DFT results

According to RPBE, MoCo2 (space group Fd-3m) has an average DOS within approximately ±0.2 eV of the Fermi level of 1.620 states/eV per atom, a spin polarization near EF of -22.49 % and a largest on-site spin moment of 0.622 μ_B. According to SCAN, tetragonal Sn5OS4 (space group I4/mmm, tetragonal) (remark: doubtful: it includes the strain energy of another functional's geometry) has a heat of formation of -0.40 eV atom⁻¹. According to PBEsol, AgLiH2O2 (space group Pm) (at 8 GPa) has an a-axis lattice constant of 3.381 Å, a length of lattice vector b of 3.216 Å, a unit cell dimension c of 4.965 Å, a ρ_calc of 4.737 g/cc, an avg. NN distance rNN of 1.354 Å and a shortest Li–neighbor distance in the first coordination shell of 1.853 Å. According to PBEsol, tetragonal TaSF2 (space group P4/mmm, tetragonal) (+2% biaxial (001) strain at constant perpendicular cell length) has an average DOS within approximately ±0.2 eV of the Fermi level of 0.487 states/eV per atom, a mean Fermi speed of 4.847 10⁵ m/s and an average of the two in-plane principal stresses (tension taken as positive) of 5.171 GPa. At the r2SCAN0 level, trigonal ScSnGeSbSe5 (space group P3m1, trigonal) (+1% biaxial strain parallel to (0001)) shows a calculated Eg of 1.63 eV. At the PBEsol level, rhombohedral AlInO3 (space group R3c, rhombohedral) shows an incompressibility of 181 GPa. At the r2SCAN level, orthorhombic SnGeSi2O8 (space group Cmm2, orthorhombic) shows an electron effective mass m* of 0.33 m₀. At the PBEsol level, trigonal Na2PdC2 (space group P-3m1, trigonal) shows a calculated minimum direct band gap of 0.799 eV. In the lab, it shows a smallest direct gap of 2.09 eV (powder, diffuse reflectance). At the SevenNet-0+D3(BJ) (machine-learned potential) level, orthorhombic KScZr2O6 (space group Amm2, orthorhombic) (remark: without LO-TO splitting) shows a highest optical phonon frequency at Γ of 788 cm^-1. According to r2SCAN, CoNiIn2 (space group P4/mmm) has an average volume per atom of 15.2 A^3/atom. According to PBEsol, monoclinic Pt3NiGe2Si2 (space group Pm, monoclinic) has an average volume per atom of 14.8 A^3/atom. According to PBE, trigonal Ge3Si5 (space group P3m1, trigonal) has a calculated Eg of 0.25 eV. According to HSEsol, FeP2S4 (space group Pnma) (at 3 GPa) (remark: doubtful) has a calculated minimum direct band gap of 1.508 eV. According to PBE+U, K2Fe4O7 (space group P-31m) has a largest on-site spin moment of 4.250 μ_B. According to SCAN, cubic Mg3As2 (magnesium arsenide) (space group Pn-3m, cubic) has an average volume per atom of 23.2 A^3/atom. When it is measured, the volume is 22.70 Å³/atom (diffraction). According to PBEsol, Ga3InSb4 (space group P-43m) (remark: doubtful; without LO-TO splitting) has a highest optical phonon frequency at Γ of 199 cm^-1. At the PBEsol level, 8H-silicon carbide shows a heat of formation of -0.27 eV atom⁻¹. Measurements on SiC (3C, F-43m) find a formation enthalpy of -62.7 kJ/mol (298 K). At the PBEsol level, Sn2GeSiO8 (space group P2) (remark: doubtful) shows a harmonic mean of the directional hole effective masses of 2.127 m₀. According to PET-MAD-S 1.6 (machine-learned potential), orthorhombic Ca3NAs has an average volume per atom of 21.3 A^3/atom. Experimentally, it has a volume of 21.59 Å³/atom (diffraction). At the LDA level, cubic Pb2FeCoO6 (space group Fm-3m, cubic) (pressurized to 4 GPa) shows a net spin moment of 0.42 μB per atom. At the SevenNet-l3i5+D3(BJ) (machine-learned potential) level, orthorhombic KAlZr2O6 (space group Amm2, orthorhombic) shows a heat of formation of -2.79 eV atom⁻¹. At the PBEsol level, trigonal Ru6Ir (space group P-3m1, trigonal) shows an a-axis lattice constant of 2.694 Å, a unit cell dimension c of 29.87 Å, a ρ_calc of 14.13 g/cc, an avg. NN distance rNN of 2.627 Å, a shortest Ru–neighbor distance in the first coordination shell of 2.598 Å and a first-shell Ru bond distance (max.) of 2.694 Å. At the PBEsol level, CsRbZrF6 (space group P-3m1) (+0.75% uniaxial strain along [1-100]) shows a strain energy Es of 0.023 meV atom⁻¹ and a σ (uniaxial, tension positive) of 0.228 GPa. At the PBEsol level, triclinic CrPt2CoO4 (space group P-1, triclinic) (+2.4% biaxial (010) strain at constant perpendicular cell length) shows an avg. NN distance rNN of 1.965 Å, a shortest Co–neighbor distance in the first coordination shell of 1.936 Å and a first-shell Co bond distance (max.) of 1.938 Å. According to PBE, tetragonal ZnIn2Se4 (zinc indium selenide) (space group I-4, tetragonal) (+1% biaxial strain parallel to (001)) has an average volume per atom of 28.7 A^3/atom. In the lab, unstrained ZnIn2Se4 (I-4) shows a volume of 26.60 Å³/atom (diffraction). According to LAK, Pb5C3 (space group Pmm2) (remark: doubtful: it includes the strain energy of another functional's geometry) has a heat of formation of 1.32 eV atom⁻¹. According to EAM (force field), tetragonal Fe2Co2Au3 (space group I4mm, tetragonal) (remark: doubtful: it relaxed to a cell whose proportions differ from the given one's by over 8%) has a single-crystal elastic constant C44 of 79.70 GPa. According to PW91, trigonal NbCrC (space group P3m1, trigonal) has an average DOS within approximately ±0.2 eV of the Fermi level of 0.478 states/eV per atom and a mean Fermi speed of 3.783 10⁵ m/s. According to r2SCAN, rhombohedral Li3Ga3NbO8 (space group R-3m, rhombohedral) (remark: doubtful: it includes the strain energy of another functional's geometry) has a heat of formation of -2.12 eV atom⁻¹. According to SevenNet-0 (machine-learned potential), monoclinic Ge3Si7 (space group Cm, monoclinic) has a softest optical mode frequency at q = 0 (negative if unstable) of 95.52 cm^-1. At the LDA level, Ge8SSe3Te4 (space group Pm) (+1.6% uniaxial strain along [010]) shows a calculated minimum direct band gap of 0.404 eV. According to HSE06, hexagonal VNbS4 (space group P-6m2, hexagonal) has a largest on-site spin moment of 1.122 μ_B.